First-principles data

Task: estimate the PBE result for SrZrO$_{2}$Se (space group P4/mmm).
Answer: ΔE$_{f}$ -2.53 eV atom⁻¹

Task: estimate the MACE-MPA-0 (machine-learned potential) result for MnCoPdCu (space group Pmm2).
Answer: mean atomic volume 13.2 Å³/atom

Q: What does LDA give for a sheet of ZrSnSe$_{4}$?
A: The vacuum work function is 6.02 eV.

Task: estimate the optB88-vdW result for Ti2SiGe (space group P-6m2).
Answer: average Fermi velocity 3.199 10⁵ m/s

Task: estimate the PET-OMat-S (machine-learned potential) result for Hf$_{3}$Nb$_{2}$N$_{5}$ (space group R$\bar{3}$m) (uniaxially strained by -0.5% along [1$\bar{1}$00]).
Answer: total energy per atom referenced to zero strain 0.187 meV atom⁻¹ and uniaxial tensile stress (negative in compression) -1.168 GPa

Q: What does SevenNet-l3i5+D3(BJ) (machine-learned potential) give for BC8 C?
A: The mean atomic volume is 5.5 Å³/atom.
Experiment gives C (Fd-3m) a volume of 5.67 Å³/atom (313 K, diffraction).

Task: estimate the LAK result for Sr$_{2}$ZrTiO$_{6}$ (space group P4/mcc) (remark: doubtful).
Answer: CBM effective mass 0.90 m0

Task: estimate the rVV10 result for CrPtS4 (space group P2/m) (+1% biaxial strain in the (100) plane).
Answer: density of states within about 0.2 eV of the Fermi energy 0.446 states/eV per atom, degree of spin polarisation around E$_{F}$ 38.63 %, largest on-site spin moment 2.387 Bohr magnetons, total energy per atom referenced to zero strain 1.708 meV atom⁻¹ and mean in-plane stress σ$_{∥}$ (positive = tensile) 1.544 GPa

Task: estimate the PBEsol result for CsRbFe$_{4}$As$_{4}$ (space group C2/m) (FM state).
Answer: net magnetization 0.28 μB/atom

Task: estimate the PET-OMAD-S (machine-learned potential) result for LuNi$_{2}$B$_{2}$C (space group I4/mmm) (ε$_{biax}$ = +1.2% in the (110) plane).
Answer: mean atomic volume 10.4 Å³/atom

Task: estimate the r2SCAN result for a sheet of TiSSe (remark: doubtful).
Answer: vacuum work function 5.52 eV

Q: What does HSE06@PBE give for HfZrO$_{4}$ (space group P$\bar{4}$m2) ([001]–[110] shear strain: +1.2%)?
A: The theoretical E$_{g}$^dir is 6.406 eV.